{"formula": "PbS", "case": "freestanding sheet, on the lattice of PbSe", "xc": "PET-MAD-S 1.6 (machine-learned potential)", "remark": "without LO-TO splitting", "top optical phonon [cm⁻¹]": 292}
{"formula": "Na6S5O", "sg": "P3", "xc": "MACE-MPA-0 (machine-learned potential)", "remark": "without LO-TO splitting", "top optical phonon [cm⁻¹]": 669}
{"formula": "GeSi3", "sg": "P3m1", "case": "+2.4% biaxial strain in the (0001) plane, other dimensions held", "xc": "DFT (PBE)", "remark": "without LO-TO splitting", "top optical phonon [cm⁻¹]": 459, "lab value": "Si0.75Ge0.25 (diamond-type random alloy, Fd-3m): highest zone-centre phonon 502 cm⁻¹ (film, 300 K, Raman scattering)"}
{"formula": "moncheite (PtTe2)", "case": "+1% biaxial strain in the (10-10) plane", "xc": "rev-vdW-DF2", "remark": "without LO-TO splitting", "top optical phonon [cm⁻¹]": 164}
{"formula": "ordered In0.25Ga0.75Sb", "sg": "R3m", "xc": "PET-OMat-S (machine-learned potential)", "remark": "without LO-TO splitting", "top optical phonon [cm⁻¹]": 206}
{"formula": "Ni6PtRuSi8", "sg": "Pm", "xc": "MACE-MPA-0 (machine-learned potential)", "remark": "without LO-TO splitting", "top optical phonon [cm⁻¹]": 391}
{"formula": "ZrSi4Ge5", "sg": "I-4m2", "xc": "PET-OMAD-S (machine-learned potential)", "remark": "without LO-TO splitting", "top optical phonon [cm⁻¹]": 392}
{"formula": "ordered In0.25Al0.75N", "sg": "P3m1", "case": "-1.2% uniaxial strain along [0001]", "xc": "PET-OMat-S (machine-learned potential)", "remark": "without LO-TO splitting", "top optical phonon [cm⁻¹]": 806}
{"formula": "NbLuSe4", "sg": "P-6m2", "xc": "PBE+D3(BJ)", "remark": "without LO-TO splitting", "top optical phonon [cm⁻¹]": 266}
{"formula": "Be4CdS3Se2", "sg": "R3m", "xc": "DFT (PBEsol)", "remark": "without LO-TO splitting", "top optical phonon [cm⁻¹]": 638}
{"formula": "Ge4S2SeTe", "sg": "I-4m2", "xc": "MACE-MPA-0 (machine-learned potential)", "remark": "without LO-TO splitting", "top optical phonon [cm⁻¹]": 178}
{"formula": "HfS2", "case": "sheet, on the lattice of PtS2", "xc": "DFT (PBEsol)", "remark": "without LO-TO splitting", "top optical phonon [cm⁻¹]": 335}
{"formula": "GeCO4", "sg": "F-43m", "xc": "PBE+U", "remark": "without LO-TO splitting", "top optical phonon [cm⁻¹]": 1225}
{"formula": "ordered Ge0.3Si0.7", "sg": "R3m", "xc": "Tersoff (force field)", "remark": "without LO-TO splitting", "top optical phonon [cm⁻¹]": 524, "lab value": "Ge0.3Si0.7 (alloy, Fd-3m): highest zone-centre phonon 499 cm⁻¹ (film, Raman)"}
{"formula": "AlGaNAs", "sg": "P3m1", "xc": "PET-OMat-S (machine-learned potential)", "remark": "without LO-TO splitting", "top optical phonon [cm⁻¹]": 640}
{"formula": "PdCs2F6", "sg": "Fm-3m", "xc": "DFT (PBEsol)", "remark": "without LO-TO splitting", "top optical phonon [cm⁻¹]": 586}
{"formula": "ordered Cd0.5Hg0.5Se", "sg": "P-4m2", "xc": "MACE-MPA-0 (machine-learned potential)", "remark": "without LO-TO splitting", "top optical phonon [cm⁻¹]": 154}
{"formula": "CuPt-ordered InGaSb2", "sg": "R3m", "case": "-1.5% biaxial strain in the (0001) plane", "xc": "DFT (PBE)", "remark": "without LO-TO splitting", "top optical phonon [cm⁻¹]": 199}
{"formula": "Al2LuLaO6", "sg": "I-42m", "xc": "DFT (PBE)", "remark": "without LO-TO splitting", "top optical phonon [cm⁻¹]": 742}
{"formula": "Cd2AsCl", "sg": "P3m1", "case": "+2% uniaxial strain along [0001]", "xc": "PW91", "remark": "without LO-TO splitting", "top optical phonon [cm⁻¹]": 203}
{"formula": "SrO2", "sg": "I4/mmm", "xc": "PET-OMAD-S (machine-learned potential)", "remark": "without LO-TO splitting", "top optical phonon [cm⁻¹]": 913, "lab value": "highest zone-centre phonon 865 cm⁻¹ (powder, Raman)"}
{"formula": "V3MoO8", "sg": "C2/m", "xc": "DFT (PBEsol)", "remark": "without LO-TO splitting", "top optical phonon [cm⁻¹]": 692}
{"formula": "CuCdS2", "sg": "P-4m2", "xc": "DFT (PBE)", "remark": "without LO-TO splitting", "top optical phonon [cm⁻¹]": 278}
{"formula": "GaRhHf2", "sg": "Pmmm", "xc": "PET-OMat-S (machine-learned potential)", "remark": "without LO-TO splitting", "top optical phonon [cm⁻¹]": 189}